Computed values

AlIn5N6 in P31m, No. 157, (10-10)-oriented surface, t_film = 15.6 Å; HSE06@PBE; VBM depth below vacuum: 6.04 eV
AlAs2Ga3P2 in R3m, No. 160, (11-20)-oriented surface, t_film = 5.9 Å; PET-OMat-S (machine-learned potential); surface energy γ: 0.71 J/m^2
In4ScAlAs4N2 in P3m1; GGA-PBEsol; atomic volume: 22.4 Å3/atom
ordered Mg0.5Zn0.5O in P3m1, No. 156, (11-20)-oriented surface, t_film = 4.9 Å; GGA-PBEsol; surface energy γ: 1.28 J/m^2
CrMoN4W2 in Cm, No. 8; GGA-PBEsol; density of states N(E) averaged over approximately EF ± 0.2 eV: 0.601 states/eV per atom; near-EF spin polarization: 16.16 %; maximum spin magnetic moment on a single atom: 1.078 μ_B
ordered InAs0.75P0.25 in P-43m, No. 215, neutral interstitial O (O_i), relative to the pure elements, supercell of 32 atoms; GGA-PBEsol (remark: doubtful: it includes the strain energy of another functional's geometry); E_f: -1.77 eV
CN2NbTa2 in Amm2, No. 38, (010)-oriented surface, t_film = 4.6 Å; GGA-PBE; density of states N(E) averaged over approximately EF ± 0.2 eV: 1.026 states/eV per atom
K2SbNbO6 in Pm; GGA-PBEsol; lattice parameter a: 3.981 Å; b lattice parameter: 7.933 Å; c-axis length: 4.005 Å
ZrN (zirconium nitride) in P6_3/mmc, No. 194, (10-10)-oriented surface, t_film = 5.5 Å; GGA-PBE; density of states N(E) averaged over approximately EF ± 0.2 eV: 0.385 states/eV per atom
HfSiO4 (hafnium silicate) in Cmmm, No. 65, (010)-oriented surface, t_film = 13.0 Å; GGA-PBEsol; average nearest-neighbor distance: 1.846 Å; height difference between the highest and lowest nuclei in the film: 12.34 Å; minimum nearest-neighbour distance: 1.737 Å
PdPt4 in C2/m, No. 12, (100)-oriented surface, t_film = 12.0 Å; r²SCAN; vacuum work function: 5.54 eV
ordered In0.5Ga0.5N in Cm, No. 8, (010)-oriented surface, t_film = 8.4 Å; SCAN; conduction band minimum below the vacuum level: 4.67 eV
M'-type yttrium tantalate; WC (remark: doubtful: it includes the strain energy of another functional's geometry); formation enthalpy: -3.34 eV per atom [experiment: formation enthalpy = -2067 kJ/mol (M' monoclinic, powder, 298 K, oxide melt solution calorimetry with literature oxide enthalpies)]
Al4PdZn in I422, No. 97, (100)-oriented surface, t_film = 12.4 Å; r²SCAN (remark: doubtful: it includes the strain energy of another functional's geometry); surface energy γ: 1.13 J/m^2
1T-TiSe2 in P-3m1, sheet, 2 layers; LDA; density of states N(E) averaged over approximately EF ± 0.2 eV: 0.304 states/eV per atom
AlBN2, slab cut parallel to the (11-20) plane, around 7 Å thick, {110} surface in the parent cubic setting, substitutional As on the outermost Al sites; GGA-PBEsol; calculated direct band gap: 2.008 eV
rock-salt CsF in Fm-3m, Ba substituting for Cs, 1 in 16; GGA-PBEsol; substitution energy E_sub: 0.21 eV
ordered Sn0.5Ge0.5Se in Cmc2_1, No. 36, (110)-oriented surface, t_film = 8.3 Å; HSE06@PBE; VBM depth below vacuum: 4.87 eV
L10 PtZn in P4/mmm, (110) surface, 10.2 Å film; LDA (remark: doubtful: it includes the strain energy of another functional's geometry); surface energy γ: 2.36 J/m^2
C11b HfPd2, Y incorporated on the Hf sublattice (YHf), +2.4% equibiaxial strain parallel to (001), Y doping level 20%; GGA-PBE; density of states N(E) averaged over approximately EF ± 0.4 eV: 0.600 states/eV per atom
CdMgSSe in R3m, No. 160, neutral interstitial H (H_i), relative to the pure elements, supercell of 28 atoms; GGA-PBE; E_f: 1.83 eV
S8SnTi2Zr in P2, No. 3, isolated sheet, thickness of 2 layers; rev-vdW-DF2; average nearest-neighbor distance: 2.434 Å; vertical distance between the top and bottom atoms: 8.766 Å; average interlayer spacing: 5.788 Å
ordered SnSe1.75S0.25 in R3m, No. 160; GGA-PBE; atomic volume: 27.7 Å3/atom
In3Al3PAs5 in P3m1, neutral As-on-In antisite (site 3 of 3), 36-atom cell; LDA; calculated widest gap in the density of states around EF: 0.636 eV; calculated E_LUMO − E_HOMO: 0.636 eV
GaO4TlZn in R3m, No. 160, neutral Tl on the Ga site (TlGa), relative to the pure elements, supercell of 28 atoms; GGA-PBE; E_f: 3.56 eV
Cd3Hg2Zn2Te7 in R3m; PET-OMat-S+D3(BJ) (machine-learned potential); compression modulus: 41 GPa
Ba2BiCl2O4Sb in Amm2, No. 38, neutral missing O atom (VO), 30 atoms per supercell; r2SCAN+D4; calculated widest gap in the density of states around EF: 2.019 eV; calculated E_LUMO − E_HOMO: 2.019 eV
CuPt-ordered Ga0.5Al0.5As, (11-20)-oriented surface, t_film = 6.0 Å; GGA-PBE (remark: doubtful: it includes the strain energy of another functional's geometry); surface energy γ: 0.67 J/m^2
WMoTe4, neutral Mo-on-W antisite in a sheet, under +0.8% of biaxial strain in its plane, 36-atom cell; GGA-PBE; vertical distance between the top and bottom atoms: 3.607 Å; mean outward displacement of first-shell atoms from the defect site: -0.003 Å; max. displacement of host atoms: 0.005 Å
W (tungsten), slab cut parallel to the (001) plane, thickness t ≈ 14 Å; GGA-PBE; density of states N(E) averaged over approximately EF ± 0.2 eV: 0.766 states/eV per atom
CoNi3Si8 in P4/mmm, No. 123, Fe incorporated on the Ni sublattice (FeNi) (site 1 of 2), 1/12 substitution; MACE-MPA-0 (machine-learned potential); substitution energy E_sub: -0.10 eV
beta-silicon nitride in P6_3/m, No. 176, neutral interstitial O (O_i), silicon-rich, 28 atoms/cell; PBEsol+D3(BJ) (remark: doubtful: it includes the strain energy of another functional's geometry); E_f: 1.30 eV